face-centered cubic Pd by DFT-PBE => free-carrier plasma energy averaged over all directions 7.028 eV, (ρλ)_avg over directions 4.332 10⁻¹⁶ Ω m² [lab value: plasma energy = 6.5 eV (crystalline, Drude fit)]
face-centered cubic Ru by DFT-PBEsol => free-carrier plasma energy averaged over all directions 10.68 eV, (ρλ)_avg over directions 3.483 10⁻¹⁶ Ω m², Poisson's ratio (Hill) 0.258, aggregate compressional wave velocity VP 6.953 km/s, vt (polycrystal) 3.973 km/s, elastic-constant Debye temperature TD 553.9 K [lab value: Ru (P63/mmc): product of resistivity and mean free path = 5.06 10⁻¹⁶ Ω m² (film, by Fuchs' model, Fuchs-Sondheimer fit of resistivity against thickness), longitudinal speed of sound = 6728 m/s (polycrystal, 293 K), Debye temperature = 600 K (0 K); Ru (hcp, P63/mmc): Poisson's ratio = 0.251, transverse speed of sound = 3740 m/s]
L10 PdPt by DFT-r2SCAN => free-carrier plasma energy averaged over all directions 7.639 eV, ħω_p,ab 7.790 eV, Drude ħω_p (c-axis component) 7.327 eV, (ρλ)_avg over directions 4.319 10⁻¹⁶ Ω m², basal-plane ρλ 4.224 10⁻¹⁶ Ω m², ρ × λ parallel to the c axis 4.520 10⁻¹⁶ Ω m²